DFT results

| Crystal | Space group | Case | Theory | Remark | Result | experiment |
|---|---|---|---|---|---|---|
| FePtNi6 | P4/mmm | +3% uniaxial strain along [100] | DFT (PBE) | - | electronic density of states near the Fermi level (within about 0.2 eV) 1.225 states/eV per atom; near-E$_F$ spin polarization -62.73 %; maximum site-projected spin moment 2.828 Bohr magnetons | - |
| Zn$_3$In$_2$Si$_3$N$_8$ | Pm | - | DFT (PBEsol) | - | volume per atom 11.6 Å³/atom | - |
| GeP$_2$Te$_4$ | I$\bar{4}$m2 | - | DFT (PBEsol) | - | volume per atom 25.4 Å³/atom | - |
| LiAu$_2$ | P$\bar{3}$m1 | - | DFT (PBEsol) | - | lowest optical phonon frequency at Γ (imaginary shown as negative) 36.40 cm-1 | - |
| fluorite-type SnO$_2$ | - | - | DFT (PBE) | - | volume per atom 11.7 Å³/atom | SnO2 (P42/mnm): volume = 11.97 Å³/atom (diffraction) |
| LaCrGe3 | P63/mmc | spins alternating (0001) planes | DFT (PBEsol) | doubtful: it includes the strain energy of another functional's geometry | ΔE vs. ferromagnetic start 117.0 meV per Cr atom | - |
| In$_2$GaAsSb$_2$ | Imm2 | - | PET-OMat-S (machine-learned potential) | - | lowest optical phonon frequency at Γ (imaginary shown as negative) 41.87 cm-1 | - |
| NaInTe2 | I4/mcm | - | DFT (PBE) | - | formation enthalpy -0.58 eV per atom | - |